Crystal & Symmetry & System & Functional & Remark & Result & experimental value \\
\hline
zinc-blende GaSb & F-43m & - & PBE & - & V/N 30.0 Å3/atom & - \\
NaCuBr$_{2}$ & R$\bar{3}$m, No. 166 & - & PBEsol & - & theoretical direct band gap 1.250 eV & - \\
BaSrZrTiO$_{6}$ & Pmm2, No. 25 & ε_[001] = +0.75%, uniaxial & HSE06 & - & theoretical direct band gap 4.018 eV & - \\
ScInAlN3 & P-3m1 & - & PBE & - & m$_{e}$* 0.40 m_e & - \\
Cd₂SeSO₈ & Amm2, No. 38 & - & SevenNet-0 (machine-learned potential) & - & polycrystalline shear modulus in the Voigt-Reuss-Hill approximation 20.52 GPa; modulus of elasticity (Hill average) 54.11 GPa & - \\
Al$_{3}$As$_{2}$Sb & I$\bar{4}$m2, No. 119 & (001) plane strained biaxially by -1% & B3LYP & - & theoretical direct band gap 2.470 eV & - \\
Ag2CoSn & Pm & spins alternating (010) planes & PBEsol & - & D$_{calc}$ 9.979 g/cc; average nearest-neighbour interatomic distance 2.649 Å & - \\
HfCuAl & F$\bar{4}$3m, No. 216 & - & PET-OMat-S (machine-learned potential) & - & V/N 17.9 Å3/atom & - \\
CoNiCu$_{2}$ & P4mm, No. 99 & (001) plane strained biaxially by -3.6% & PET-OMat-S (machine-learned potential) & - & elastic strain energy 21.00 meV/atom; half-trace of the in-plane stress tensor (compression negative) -9.126 GPa & - \\
LiBPbO$_{4}$ & I$\bar{4}$, No. 82 & lattice fixed to that of LiBGeO$_{4}$ & r2SCAN & - & lowest zone-centre optic mode frequency (negative when imaginary) 143.5 cm^-1; one-third of the trace of the high-frequency dielectric tensor 4.127; n$_{∞}$ (orientational average) 2.032; linear birefringence (e-ray index minus o-ray index) 0.079 & - \\
MnFe & Pm$\bar{3}$m, No. 221 & - & LDA & - & D$_{calc}$ 8.928 g/cc; average nearest-neighbour interatomic distance 2.374 Å; lattice parameter a 2.742 Å; average nearest-neighbor distance at the 8-coordinate Mn site 2.374 Å & - \\
Ni$_{3}$Pd$_{3}$InSn & Pmm2, No. 25 & - & PET-OMat-S (machine-learned potential) & - & enthalpy of formation 0.10 eV/atom & - \\
ordered In$_{0.25}$Ga$_{0.25}$Al$_{0.5}$Sb & P$\bar{4}$m2, #115 & - & PBE & - & lattice parameter a 4.474 Å; lattice parameter c 12.64 Å; D$_{calc}$ 4.761 g/cc; average nearest-neighbour interatomic distance 2.722 Å; smallest first-neighbour distance of gallium 2.711 Å; longest Ga bond length in the first coordination shell 2.711 Å & - \\
Cu$_{3}$Ni & Pm$\bar{3}$m, No. 221 & - & PBEsol & - & V/N 11.0 Å3/atom & - \\
Sn$_{2}$GeSTe$_{2}$ & P3m1, No. 156 & - & PET-MAD-S 1.6 (machine-learned potential) & - & V/N 29.0 Å3/atom & - \\
ordered Sc$_{0.8}$Al$_{0.2}$N & C2/m, No. 12 & - & SevenNet-l3i5+D3(BJ) (machine-learned potential) & without LO-TO splitting & highest phonon wavenumber at q = 0 (without LO–TO splitting) 698 cm^-1 & - \\
hexagonal LaCl$_{3}$ & P6$_{3}$/m, No. 176 & (0001) plane strained biaxially by +3.6% & PBE & - & static k value 10.5 & unstrained LaCl3 (hexagonal, P63/m): static permittivity = 9.66 (single crystal, along c, 293 K, IR reststrahlen reflection fit) \\
KLaHfTiO$_{6}$ & Pmm2, No. 25 & +2.4% (100) biaxial strain, out-of-plane dimension fixed & PBEsol & - & average nearest-neighbour interatomic distance 2.105 Å; smallest first-neighbour distance of oxygen 1.817 Å; longest O bond length in the first coordination shell 2.190 Å & - \\
Nb$_{2}$W$_{2}$MoS$_{10}$ & - & 2D form & vdW-DF-cx & - & theoretical band gap E$_{g}$ 0.00 eV & - \\
β-Co & - & - & PBEsol & - & D$_{calc}$ 9.368 g/cc; average nearest-neighbour interatomic distance 2.454 Å; lattice parameter a 3.470 Å; average nearest-neighbor distance at the 12-coordinate Co site 2.454 Å & density = 8.8 g/cm³ (fcc, 298 K), a = 3.54 Å (fcc, 300 K) \\
La$_{4}$Ni$_{3}$O$_{10}$ & I4/mmm, No. 139 & - & PBE+U & - & maximum site-projected spin moment 1.560 Bohr magnetons & - \\
MnBi & P6$_{3}$/mmc, No. 194 & -2.25% (11$\bar{2}$0) biaxial strain, out-of-plane dimension fixed & AM05 & - & net magnetization 1.65 Bohr magnetons per atom & MnBi (P63/mmc): net moment = 2.05 μB/atom (at 5 K, by magnetometry, on a single crystal) \\
Ti$_{2}$PdPtSi$_{4}$ & Pm, No. 6 & - & MS2 & doubtful & average DOS within approximately ±0.2 eV of the Fermi level 0.262 states/eV per atom & - \\
Ba3Ti2SnO9 & P4/mmm & - & SevenNet-l3i5 (machine-learned potential) & - & enthalpy of formation -2.78 eV/atom & - \\